First-principles data

InAl2PAs2 [P3m1], +2% uniaxial strain along [0001]; DFT-HSE06; calculated smallest direct gap 1.582 eV
TiZr2S2Se4 [C2/m], +1.5% biaxial strain in the (010) plane; HSE06+D3(BJ); calculated smallest direct gap 0.922 eV
Hf3Si5C8 [P3m1]; DFT-HSE06; calculated smallest direct gap 1.337 eV
β-yttrium pyrosilicate [C2/m], +0.75% isotropic strain within the (100) plane; M05-2X; calculated smallest direct gap 9.555 eV
Al3PSb2 [I-4m2], +1% biaxial strain in the (110) plane; DFT-PBEsol; calculated smallest direct gap 0.713 eV
SnS2 (tin(IV) sulfide) [Fd-3m]; DFT (LDA); calculated smallest direct gap 1.140 eV [experiment: SnS2 (CdI2 type (C6), P-3m1): smallest direct gap = 2.88 eV (direct transition, optical absorption)]
La4Sc2O9 [P-3m1]; DFT-HSE06; calculated smallest direct gap 4.570 eV
ordered AlAs0.8Sb0.2 [I-4m2]; DFT-HSE06; calculated smallest direct gap 1.850 eV
ordered AgCl0.75Br0.25 [I-42m], uniaxially strained by +0.75% along [001]; DFT-HSE06; calculated smallest direct gap 2.633 eV
wurtzite magnesium selenide [P63mc], +2% isotropic strain within the (0001) plane; RS-DDH; calculated smallest direct gap 3.996 eV [experiment: unstrained MgSe (zinc blende, F-43m): band gap = 4.05 eV (300 K)]
Cd3SSe2 [P3m1]; WC; calculated smallest direct gap 0.458 eV
ordered CuIn0.5Ga0.5Te2 [I-4], (110) biaxial strain, ε∥ = +2.25%, ε⊥ = 0; PBE0; calculated smallest direct gap 1.468 eV [experiment: CuIn0.5Ga0.5Te2 (alloy, I-42d): band gap = 1.27 eV (film, optical absorption)]